Calculations on CsKAgInCl$_6$ (P4$_2$/mmc) with WC yield a mean electron effective mass of 0.25 electron masses.
Calculations on a sheet of PbS with PW91 yield a hole mass (harmonic mean over directions) of 0.179 m_e.
Calculations on ZnHgSeTe (R3m) with HSE06 yield a calculated band gap of 0.3 eV.
With PBE, we obtain for a sheet of Pb2SSe (remark: doubtful) an electron affinity of 3.2 eV.
With PBEsol, we obtain for Pb$_3$Si$_3$N$_8$ (P-6) (remark: doubtful: the gap is so narrow that the bands may be crossed or inverted) a calculated smallest direct gap of 0.122 eV.
With vdW-DF-cx, we obtain for B-phase vanadium dioxide (-3% [100] uniaxial strain, lateral dimensions fixed) a density of states within about 0.4 eV of the Fermi level of 0.409 states/eV per atom, a spin polarisation near the Fermi level of 77.59 % and a largest spin moment on one atom of 1.089 μB.
With SevenNet-l3i5 (machine-learned potential), we obtain for Hf3NbO8 (Pmm2) (remark: without LO-TO splitting) a highest zone-center phonon frequency of 680 cm⁻¹.
With PBE, we obtain for an ultrathin sheet of Fe$_2$SbCl a density of states within about 0.2 eV of the Fermi level of 0.403 states/eV per atom, a spin polarisation near the Fermi level of 23.12 % and a largest spin moment on one atom of 2.491 μB.
With PBE, we obtain for BaSrRu$_2$O$_6$ (Imm2) a density of states within about 0.2 eV of the Fermi level of 0.384 states/eV per atom, a spin polarisation near the Fermi level of -41.95 % and a largest spin moment on one atom of 1.331 μB.
Calculations on CaCdO$_2$ (P4/mmm) with r2SCAN yield a density of states within about 0.2 eV of the Fermi level of 0.062 states/eV per atom.
Calculations on WCrO$_6$ (Pmma) with PBE yield a density of 4.719 g/cm³, a mean distance to the nearest neighbour of 1.740 Å, a lattice constant a of 7.223 Å, a lattice constant b of 7.190 Å, a lattice constant c of 4.496 Å and a mean distance from the Cr site to its 5 nearest neighbours of 1.766 Å.
Calculations on TiAl (P-6m2) with PBEsol yield a volume of 16 Å³ per atom.
With r2SCAN, we obtain for Re$_5$FeSn$_2$ (Amm2) (P = 15 GPa) a calculated band gap of 0.0 eV.
With PBEsol, we obtain for Ni$_2$Cu$_3$Al$_3$ (C2/m) ((010) plane strained biaxially by +1.5%) a density of states within about 0.2 eV of the Fermi level of 0.349 states/eV per atom, an energy relative to the unstrained cell of 3.031 meV/atom and a mean in-plane stress, positive in tension of 2.494 GPa.
With PBE0@PBE, we obtain for GaAl$_3$N$_4$ (P3m1) ((0001) plane strained biaxially by -1.5%) a calculated band gap of 5.4 eV. Experiment gives GaAl3N4 (alloy, P63mc) a band gap of 5.2 eV (film, doped, 295 K, photoluminescence).
Calculations on cubic STO (+3% uniaxial strain parallel to [001]) with PBE yield a lowest optical phonon at the zone centre (negative if imaginary) of -238.0 cm⁻¹.
Calculations on W3Mo4 (Fmmm) (-0.8% biaxial strain in the (001) plane) with CHGNet 0.3.0 (machine-learned potential) yield a volume of 16 Å³ per atom.
Calculations on LuYZrTa (Pmm2) with SevenNet-l3i5 (machine-learned potential) yield a bulk modulus of 82 GPa.
With GFN1-xTB (tight binding), we obtain for titanium(IV) sulfide (I-42d) (P = 0.5 GPa) (remark: doubtful: it relaxed to a cell whose proportions differ from the given one's by over 8%) a mean electron effective mass of 2.59 electron masses. As measured, TiS2 (C6, P-3m1) has an electron mass of 1.5 m_e (single crystal, 9e+20 carriers per cm³, 298 K, n-type, Ti-rich).
With TPSS, we obtain for HfNb$_5$CN$_5$ (P3m1) (remark: doubtful: it includes the strain energy of another functional's geometry) a formation energy of -1.1 eV per atom.
With PBE, we obtain for Ba2SnPbO6 (Fm-3m) (remark: doubtful) a lowest optical phonon at the zone centre (negative if imaginary) of -133.4 cm⁻¹.
Calculations on SiGeO$_4$ (Cmmm) (at the lattice parameters of SiSnO$_4$) with PBEsol yield a mean distance to the nearest neighbour of 1.893 Å and a mean distance from the Ge site to its 6 nearest neighbours of 1.976 Å.
Calculations on YAl$_2$N$_3$ (P3m1) with PBE yield a lowest optical phonon at the zone centre (negative if imaginary) of 81.46 cm⁻¹ and a mean electronic relative permittivity of 6.068.
With PBEsol, we obtain for Cd2SSe (P3m1) (on the lattice of Hg2SSe) a calculated smallest direct gap of 0.598 eV.
With PBEsol, we obtain for an ultrathin sheet of MnBiSbS$_4$ a mean distance to the nearest neighbour of 2.625 Å, a height between the outermost atoms of 9.428 Å, a lattice constant a of 3.838 Å and a mean distance from the S site to its first shell of neighbours of 2.675 Å.
With HSE06, we obtain for Pb2HfTiO6 (I4/m) (+1.6% biaxial strain in the (001) plane) a calculated band gap of 3.5 eV.
With revPBE, we obtain for LiFeF$_3$ (P2$_1$3) (remark: doubtful: so small a gap may close between the k-points) a calculated band gap of 0.1 eV.
Calculations on HfZrO4 (P-4m2) with PBEsol yield a volume of 11 Å³ per atom.
With PBEsol, we obtain for SrPbZrOsO$_6$ (I-4) a density of states at the Fermi level of 0.262 states/eV per atom, a spin polarisation near the Fermi level of -87.94 % and a largest spin moment on one atom of 1.396 μB.
With r2SCAN, we obtain for BIBO (BiBO) a static dielectric constant of 9. Measurements on it find a static permittivity of 13.8 (α, single crystal, 298 K, component eps33, constant stress).
Calculations on elpasolite cesium lithium yttrium chloride (Fm-3m) (-0.8% uniaxial strain parallel to [001]) with PBE yield a density of 3.197 g/cm³, a mean distance to the nearest neighbour of 2.858 Å, a shortest distance from Cl to its first shell of neighbours of 2.620 Å, a longest distance from Cl to its first shell of neighbours of 2.676 Å and a mean transverse strain of 0.309 %. Measurements on unstrained Cs2LiYCl6 (Fm-3m) find a density of 3.31 g/cm³.
Calculations on Al$_3$NP$_2$ (P3m1) (at the lattice parameters of Ga$_3$NP$_2$) with r2SCAN yield a calculated smallest direct gap of 0.619 eV.